Crystal & Symmetry & System & Functional & Remark & Result & experiment \\
\hline
Y3GaO6 & Cmc2_1, #36 & - & HLE17 & - & electron effective mass 0.60 electron masses & - \\
Ba3In2O6 & I4/mmm & -2.4% biaxial strain in the (001) plane, other dimensions held & SCAN & - & calculated band gap 1.39 eV & unstrained Ba3In2O6 (tetragonal, I4/mmm): band gap = 2.8 eV (powder) \\
HfNi5As & P4/mmm, #123 & - & MS2 & doubtful: it includes the strain energy of another functional's geometry & formation energy -0.35 eV per atom & - \\
Pb2Ge3C & P3m1, #156 & - & MACE-MPA-0 (machine-learned potential) & - & bulk modulus 40 GPa & - \\
carbon disulphide & P4_2/mnm, #136 & - & HSE06+D3 & - & electron effective mass 1.53 electron masses & - \\
Ga2CS & P-4m2, #115 & - & AM05 & doubtful: it includes the strain energy of another functional's geometry & formation energy -0.13 eV per atom & - \\
Si2H8N2 & P2_1/c, #14 & - & HSE06+D3 & doubtful & hole mass (harmonic mean over directions) 4.464 m_e & - \\
CrCo5 & P-62m, #189 & - & DFT-PBEsol & doubtful & volume 10.2 Å³ per atom & - \\
KTaSe2 & P6_3/mmc, #194 & - & DFT-HSE06 & - & calculated band gap 1.10 eV & - \\
YAg2Ga2 & I4/mmm & - & DFT-PBEsol & - & density of states within about 0.2 eV of the Fermi level 0.527 states/eV per atom; shear modulus (Hill average) 29.02 GPa; Young's modulus (Hill average) 79.02 GPa; elastic constant C11 115.4 GPa; elastic constant C12 75.54 GPa; elastic constant C13 86.54 GPa & - \\
Nb3VO8 & Pmmm, #47 & uniaxially strained by -1.6% along [100] & DFT-r2SCAN & - & volume 11.5 Å³ per atom & - \\
In2ScAlO6 & C2/m, #12 & - & DFT-HSE06 & - & electron effective mass 0.33 electron masses & - \\
tantalum diarsenide & C2/m, #12 & - & DFT-r2SCAN & - & volume 18.1 Å³ per atom & - \\
Mg2PN3 & Cmc21 & +2.4% biaxial strain in the (100) plane & DFT-r2SCAN & - & volume 11.1 Å³ per atom & unstrained Mg2PN3 (Cmc21): volume = 10.87 Å³/atom (diffraction) \\
PbNiC2O6 & R-3m, #166 & pressure: 5 GPa & DFT-r2SCAN & - & magnetic moment 0.20 μB per atom & - \\
HfZr2Pt4Bi4 & Fmm2, #42 & - & DFT-r2SCAN & - & volume 24.6 Å³ per atom & - \\
C14H16N2O6 & P-1, #2 & pressure: 8 GPa & r²SCAN+D3(BJ) & - & longest distance from H to its first shell of neighbours 1.092 Å; change in volume -20.74 % & - \\
MgCdHg2Se4 & P-1, #2 & -1.2% (010) biaxial strain & DFT-PBEsol & - & hole mass (harmonic mean over directions) 0.536 m_e; energy relative to the unstrained cell 1.201 meV/atom; mean in-plane stress, positive in tension -0.583 GPa & - \\
RaSr2Pb6As6 & P-31m, #162 & - & DFT-r2SCAN & - & density 7.236 g/cm³; mean distance to the nearest neighbour 2.963 Å; lattice constant a 9.009 Å; lattice constant c 6.837 Å; mean distance from the Pb site to its 4 nearest neighbours 3.032 Å & - \\
Ti4CN & I-4m2, #119 & - & MACE-MPA-0 (machine-learned potential) & - & volume 13.1 Å³ per atom & - \\
NiSnN2 & I-42d, #122 & - & DFT-PBEsol & - & density of states within about 0.2 eV of the Fermi level 0.610 states/eV per atom & - \\
tetrafluoromethane phase II & - & pressure: 2 GPa & rVV10 & doubtful & hole mass (harmonic mean over directions) 6.120 m_e & - \\
Y4ZnPdAu2Al8 & Cm & -3% uniaxial strain along [001] & PET-OMat-S (machine-learned potential) & - & volume 19.1 Å³ per atom & - \\
MnAlBSnO6 & R3, #146 & same cell size and shape as HgAlBSnO6 & DFT-r2SCAN & doubtful: a control may not isolate what it is meant to, or may not be quite as described & hole mass (harmonic mean over directions) 3.837 m_e & - \\
MgO2 & Pa-3 & - & DFT-PBEsol & - & formation energy -1.82 eV per atom & formation enthalpy = -148.9 kcal/mol (298 K) \\
TiNi2Sb & Fm-3m, #225 & - & DFT (LDA) & - & density of states within about 0.2 eV of the Fermi level 0.560 states/eV per atom; mean Fermi velocity 3.889 10⁵ m/s & - \\
SiW2AlC2 & P6_3/mmc, #194 & - & DFT-r2SCAN & - & density 10.84 g/cm³; mean distance to the nearest neighbour 2.201 Å; lattice constant a 2.863 Å; lattice constant c 19.28 Å; mean distance from the Si site to its 6 nearest neighbours 2.020 Å & - \\
Mn8CoNi3Al4 & P-43m, #215 & uniaxially strained by +0.8% along [110] & DFT-PBEsol & doubtful & magnetic moment 0.41 μB per atom & - \\
Ba2InSbP & P2_1/m, #11 & pressure: 2 GPa & DFT-r2SCAN & - & lattice constant a 8.146 Å; lattice constant b 4.525 Å; lattice constant c 9.867 Å; density 5.283 g/cm³; mean distance to the nearest neighbour 2.839 Å; shortest distance from P to its first shell of neighbours 2.500 Å & - \\
Si6CSn4Ge & P1, #1 & - & DFT-r2SCAN & - & lattice constant a 5.633 Å; lattice constant b 6.892 Å; lattice constant c 8.019 Å; density 4.481 g/cm³; mean distance to the nearest neighbour 2.280 Å; shortest distance from Sn to its first shell of neighbours 2.521 Å & - \\
manganese(II) hexafluorotitanate & P-1, #2 & -3% (010) biaxial strain & DFT-PBEsol & - & lattice constant c 5.365 Å; density 3.340 g/cm³; mean distance to the nearest neighbour 1.897 Å; shortest distance from Ti to its first shell of neighbours 1.874 Å; longest distance from Ti to its first shell of neighbours 1.876 Å & unstrained MnTiF6 (VF3 type, R-3c): density = 3.09 g/cm³ (powder, X-ray density) \\
Ag3TeSe4 & C2/m, #12 & ordering with C2/m symmetry, 42% of pairs unlike & mBEEF & - & density of states within about 0.4 eV of the Fermi level 0.430 states/eV per atom & - \\